DFT results

[hybrid DFT (HSE06)] Cd3Zn4Se7 (#160): calculated smallest direct gap = 1.717 eV
[hybrid DFT (HSE06)] Ba2AuBi (Fm-3m): calculated smallest direct gap = 1.186 eV
[optB86b-vdW] BSi2As (#122), +1.5% biaxial strain in the (001) plane (remark: doubtful: the gap is so narrow that the bands may be crossed or inverted): calculated smallest direct gap = 0.033 eV
[LC-ωPBE] full-Heusler NbFe2Al, +2% biaxial strain in the (110) plane: calculated smallest direct gap = 5.350 eV, energy relative to the unstrained cell = 17.18 meV/atom, mean in-plane stress, positive in tension = 11.46 GPa
[DFT (r2SCAN)] MgCN2 (Pnma), at 3 GPa: calculated smallest direct gap = 4.897 eV
[hybrid DFT (HSE06)] Sc3AlN4 (Pm-3m), at 6 GPa: calculated smallest direct gap = 1.397 eV
[HSE12s] Cs2Hg3Ti2S8 (#2): calculated smallest direct gap = 3.152 eV
[hybrid DFT (HSE06)] Rb3PTe4 (I-43m): calculated smallest direct gap = 1.534 eV
[hybrid DFT (HSE06)] ordered TiPtGe0.25Si0.75 (#121): calculated smallest direct gap = 1.698 eV
[hybrid DFT (HSE06)] CsH2I (#59), +2.4% biaxial strain in the (001) plane, other dimensions held: calculated smallest direct gap = 5.466 eV
[r2SCANh] SrBi2TiO6 (#146), at 4 GPa: calculated smallest direct gap = 3.938 eV
[DD-RSH-CAM] zinc-blende BP: calculated smallest direct gap = 4.409 eV [experiment: BP (F-43m): smallest direct gap = 4.25 eV (film, photo- and electroreflectance)]